First-principles data

formula	space group	case	functional	remark	theoretical band-gap energy (E_g) in the PV cell [eV]	observed
Cu2GaInS4	I-42m	-	HSE06, with r2SCAN's spin-orbit correction	-	1.45	-
Sr2Sn	Pnma	light: 638, lifetime: 1, gap: HSE06, bands: semilocal, shift: -0.09	HSE06, with r2SCAN's spin-orbit correction and a shift set by hand	with an input set by hand	0.47	-
ordered Mg0.5Hg0.5Te	Pmn2_1	-	HSE06, with r2SCAN's spin-orbit correction	-	1.17	-
boron subarsenide (AsB6)	-	-	HSE06, with r2SCAN's spin-orbit correction	-	3.40	band gap 3.47 eV (0 K, photoluminescence at 8-294 K)